Simulation summary

W3TiCN3 (P4mm) by r2SCAN+SOC => density of states within about 0.2 eV of the Fermi level 0.428 states/eV per atom
In2B2AsP3 (Pm) by r²SCAN => density 4.730 g/cm³, mean distance to the nearest neighbour 2.130 Å, lattice constant a 6.015 Å, lattice constant b 3.641 Å, lattice constant c 6.718 Å, β of the conventional cell 90.29 °
Ba2CaMg6Sb6 (P-31m) by MS0 (remark: doubtful: it includes the strain energy of another functional's geometry) => energy of mixing from CaMg2Sb2 and BaMg2Sb2 in the P-3m1 structure 12.56 meV/atom
TaWSe3Te (P3m1), +1.5% biaxial strain in the (0001) plane by r2SCAN+rVV10 => density of states within about 0.2 eV of the Fermi level 0.469 states/eV per atom, energy relative to the unstrained cell 6.216 meV/atom, mean in-plane stress, positive in tension 2.951 GPa
BaAgSn (Imm2) by GGA-PBEsol (remark: doubtful) => resistivity at 300 K 55.7 μΩ cm
ZrMoN (P4/nmm), at 12 GPa by GGA-PBEsol => lowest optical phonon at the zone centre (negative if imaginary) 140.0 cm⁻¹
CdMgSSe (P3m1) by HSE => theoretical band gap 2.25 eV
alpha-V2O5, -1% biaxial strain in the (001) plane by GGA-PBEsol => static permittivity 15.4 [expt.: unstrained V2O5 (Pmmn): static permittivity = 13.84]
LuAuO2 (P6_3/mmc) by PBEsol+U+D3 => lowest optical phonon at the zone centre (negative if imaginary) 18.91 cm⁻¹
TaTiCN (Pmm2) by r²SCAN => electron-phonon coupling constant λ 1.130, electrons' mean free path at 300 K 1.615 nm
GaPOS3 (P1), -2.4% uniaxial strain along [001] by r2SCAN+rVV10 => volume 20.1 Å³ per atom
La3GeS2 (P-3m1) by r2SCAN+D3(BJ)-ATM+SOC => energy of formation -2.01 eV per atom
Be2CdHgTe4 (I-4) by r²SCAN => lowest optical phonon at the zone centre (negative if imaginary) 40.38 cm⁻¹, mean lattice thermal conductivity at 300 K 2.940 W/(m K), lattice thermal conductivity across the c axis at 300 K 3.117 W/(m K), lattice thermal conductivity along the c axis at 300 K 2.586 W/(m K), mean lattice thermal conductivity at 300 K with a single isotope of each element 2.978 W/(m K)
KYO2 (P6_3/mmc) by GGA-PBEsol => volume 15.7 Å³ per atom
AgInSTe (I212121) by MACE-MPA-0 (machine-learned potential) => lowest optical phonon at the zone centre (negative if imaginary) 28.88 cm⁻¹
thortveitite-type Sc2Ge2O7 (C2/m) by SCAN0 => theoretical band gap 7.41 eV
Sc2GaSi2 (P4/mbm) by DFT-LDA => volume 16.5 Å³ per atom
rock-salt SnSe (Fm-3m) by PET-OMAD-S (machine-learned potential) => bulk modulus 57 GPa [expt.: SnSe (alpha-SnSe, GeS type, orthorhombic Pnma): bulk modulus = 31.1 GPa (synchrotron powder XRD in DAC)]
Sr3Ti2SnO9 (P-3m1) by HISS => theoretical band gap 4.96 eV
K2Li2PtO4 (C2/m), -0.5% uniaxial strain along [001] by r²SCAN => lowest optical phonon at the zone centre (negative if imaginary) 91.39 cm⁻¹
Gd2MnFe2 (Immm), at 7.5 GPa by PET-OMat-S (machine-learned potential) => lowest optical phonon at the zone centre (negative if imaginary) 99.95 cm⁻¹
Na2BeS2 (Ibam) by optB88-vdW => hole mass (harmonic mean over directions) 2.237 m_e
HfZr2VN4 (I4/mmm), on the lattice of HfZr2NbN4 by HSE => net moment 0.25 μB per atom
RbBrF2 (R-3m) by r²SCAN => hole mass (harmonic mean over directions) 2.879 m_e
YOs (P63/mmc) by HSE => bulk modulus 125 GPa
Ni3GaSi2 (P6/mmm) by r²SCAN => energy of formation -0.46 eV per atom
Pb2Sb2O7 (C2/m) by GGA-PBEsol => energy of formation -1.21 eV per atom
HfAuCd2 (F-43m) by DFT-LDA => lowest optical phonon at the zone centre (negative if imaginary) 95.30 cm⁻¹
SrHfV2O8 (C2/m), -1.5% uniaxial strain along [001] by r2SCAN0 => theoretical smallest direct gap 5.740 eV
ZrSe2Cl2 (C2/m) by rVV10 => energy of formation -1.43 eV per atom
TaZrWMo (P4mm) by r²SCAN => resistivity times mean free path, ρλ (in the basal plane) 5.244 10⁻¹⁶ Ω m², resistivity times mean free path, ρλ (along c) 5.938 10⁻¹⁶ Ω m²
wurtzite-derived Zn2PN3, -1% biaxial strain in the (010) plane by GGA-PBEsol (remark: without LO-TO splitting) => top optical phonon 984 cm⁻¹